compound & space group & case & theory & remark & result & experiment \\
\hline
SnZrS$_{3}$Se & Cm, #8 & Br atom occupying a S lattice site (BrS) (site 4 of 6), x_Br = 8.33% & DFT-r2SCAN & - & D(E) averaged from about 0.4 eV below to about 0.4 eV above E$_{F}$ 0.127 states/eV per atom & - \\
AlB2-type TiB2 & P6/mmm & (10-11) surface, 8.1 Å film & DFT (LDA) & - & WF 4.90 eV & TiB2 (P6/mmm): work function = 4.1 eV (298 K) \\
LaCa$_{5}$N$_{4}$ & C2/m, #12 & (100) facet, t$_{film}$ = 15.2 Å & DFT-r2SCAN & - & E$_{surf}$ 0.61 J/m^2 & - \\
Al$_{2}$SiS & I$\bar{4}$2d, #122 & - & DFT (LDA) & doubtful: it includes the strain energy of another functional's geometry & ΔH$_{f}$ -0.40 eV/atom & - \\
Al$_{3}$RhRu$_{2}$ & P$\bar{3}$m1, #164 & (10$\bar{1}$0) facet, t$_{film}$ = 10.9 Å & DFT-r2SCAN & - & average nearest-neighbor distance 2.532 Å; extent of the slab's atomic coordinates along the surface normal 9.616 Å; shortest nearest-neighbor distance 2.483 Å & - \\
V$_{2}$Ga$_{2}$O$_{7}$ & C2/m, #12 & (010) facet, t$_{film}$ = 12.8 Å & PET-OMat-S (machine-learned potential) & - & E$_{surf}$ 0.75 J/m^2 & - \\
PtTiSTe$_{3}$ & P3m1, #156 & neutral S vacancy (VS), supercell size: 24 atoms & rVV10 & - & D(E) averaged from about 0.4 eV below to about 0.4 eV above E$_{F}$ 0.502 states/eV per atom; spin polarisation in the vicinity of the Fermi level 21.46 %; net μ$_{spin}$ per cell 2.213 Bohr magnetons; highest spin magnetic moment among all atomic sites 0.600 Bohr magnetons & - \\
Al$_{3}$Ga$_{2}$N$_{5}$ & C2/m, #12 & neutral O in an interstitial position (O$_{i}$), supercell size: 40 atoms & DFT-HSE06 & - & computed width of the largest electronic gap close to E$_{F}$ 4.087 eV; computed E$_{gap}$ (HOMO-LUMO) 4.087 eV & Al3Ga2N5 (alloy, P63mc): band gap = 5.0 eV (film, 10 K, band-edge photoluminescence peak) \\
Rb$_{2}$PoBr$_{6}$ & Fm$\bar{3}$m, #225 & (111) facet, t$_{film}$ = 12.5 Å & DFT-HSE06 & - & computed energy gap 3.45 eV & - \\
VPd11 & Cmmm & - & DFT-PBEsol & - & computed energy gap 0.00 eV & - \\
Ca$_{8}$As$_{5}$P & I$\bar{4}$, #82 & - & DFT-PBEsol & - & D(E) averaged from about 0.4 eV below to about 0.4 eV above E$_{F}$ 0.641 states/eV per atom & - \\
MnKSbI$_{6}$ & P312, #149 & (11$\bar{2}$0) facet, t$_{film}$ = 11.3 Å & DFT-PBEsol & - & E$_{surf}$ 0.14 J/m^2 & - \\
AlIrBaO$_{6}$ & P312, #149 & (11$\bar{2}$0) facet, t$_{film}$ = 5.1 Å & TM & doubtful: it includes the strain energy of another functional's geometry & E$_{surf}$ 0.66 J/m^2 & - \\
Co3Ag2Al3 & C2 & - & DFT-r2SCAN & - & D(E) averaged from about 0.4 eV below to about 0.4 eV above E$_{F}$ 0.443 states/eV per atom; spin polarisation in the vicinity of the Fermi level -31.27 %; highest spin magnetic moment among all atomic sites 1.552 Bohr magnetons & - \\
TaHf$_{2}$S$_{4}$Se$_{2}$ & C2/m, #12 & - & HSE06+D3(BJ) & doubtful: it includes the strain energy of another functional's geometry & ΔH$_{f}$ -1.49 eV/atom & - \\
CdMo11Ir4 & P1 & middle pair & DFT-r2SCAN & - & shortest Cd–Cd distance 4.679 Å & - \\
Hg$_{2}$Cd$_{4}$SSe$_{5}$ & R3, #146 & - & DFT-r2SCAN & - & lattice constant a 7.481 Å; lattice parameter c 21.15 Å & - \\
SnTiSb & Fddd, #70 & - & DFT-PBEsol & - & D(E) averaged from about 0.4 eV below to about 0.4 eV above E$_{F}$ 0.632 states/eV per atom & - \\
Ga$_{3}$InN$_{2}$As$_{2}$ & R3m, #160 & (11$\bar{2}$0) facet, t$_{film}$ = 7.2 Å & DFT-HSE06 & - & electron affinity 4.13 eV & - \\
AlZnCa$_{4}$ & P4/mmm, #123 & neutral Zn vacancy (VZn), supercell size: 24 atoms & mBEEF & - & D(E) averaged from about 0.4 eV below to about 0.4 eV above E$_{F}$ 0.743 states/eV per atom & - \\
Zr$_{6}$MoRh intermetallic & I4/mmm, tetragonal & - & BEEF-vdW & doubtful: it includes the strain energy of another functional's geometry & ΔH$_{f}$ -0.21 eV/atom & - \\
InPdHf & P$\bar{6}$2m, #189 & - & DFT-PBEsol & - & D(E) averaged from about 0.2 eV below to about 0.2 eV above E$_{F}$ 0.518 states/eV per atom & - \\
Ta2Al & I4/mcm & - & DFT-r2SCAN & - & lattice constant a 6.334 Å; lattice parameter c 5.110 Å; density 12.60 g/cm3; average nearest-neighbor distance 2.658 Å; shortest nearest-neighbor distance 2.555 Å & Ta2Al (P42/mnm): density = 12.774 g/cm³ (X-ray) \\
Zn$_{7}$Pd & Fm$\bar{3}$m, #225 & Mg atom occupying a Zn lattice site (MgZn) (next to 12 Zn), 1/28 substitution & AM05 & - & D(E) averaged from about 0.4 eV below to about 0.4 eV above E$_{F}$ 0.248 states/eV per atom & - \\
ceria (CeO$_{2}$) & Fm$\bar{3}$m, #225 & C atom occupying an O lattice site (CO), x_C = 3.85% & DFT-r2SCAN & - & net μ$_{spin}$ per cell 2 Bohr magnetons; highest spin magnetic moment among all atomic sites 1.182 Bohr magnetons & - \\
ZnRb$_{2}$AsH & P2$_{1}$/m, #11 & Ga atom occupying a Zn lattice site (GaZn), 1/6 substitution & DFT (LDA) & - & net μ$_{spin}$ per cell 1 Bohr magnetons; highest spin magnetic moment among all atomic sites 0.323 Bohr magnetons & - \\
cubic CaSiO3 perovskite & Pm-3m & Rh substituting for Si, 1 in 8 & PBEsol+SOC & - & net μ$_{spin}$ per cell 0.934 Bohr magnetons; highest spin magnetic moment among all atomic sites 0.433 Bohr magnetons; largest orbital moment magnitude on any atom 0.195 Bohr magnetons & - \\
Li2ZnGeO4 & Pmn21 & (110) surface, 8.2 Å film & vdW-DF2 & - & ionisation energy 6.47 eV & - \\
karelianite (V$_{2}$O$_{3}$) & - & (11$\bar{2}$0) facet, t$_{film}$ = 9.5 Å & DFT-r2SCAN & - & WF 4.08 eV & V2O3 (R-3c): work function = 4.9 eV (average for clean surface) \\
Al$_{3}$Co$_{3}$Si & R$\bar{3}$m, #166 & As atom occupying a Si lattice site (AsSi), 1/4 substitution & v2-sregTM & doubtful & net μ$_{spin}$ per cell 5.301 Bohr magnetons & - \\
wurtzite-stannite ZnCu$_{2}$SiSe$_{4}$ & - & Cd atom occupying a Zn lattice site (CdZn), 1/4 substitution & r²SCAN+D3(BJ)-ATM & - & substitution energy 0.19 eV & - \\
Ag$_{2}$Pd$_{3}$Pt & P2$_{1}$/m, #11 & (001) facet, t$_{film}$ = 8.4 Å & DFT-HSE06 & - & computed energy gap 0.00 eV & - \\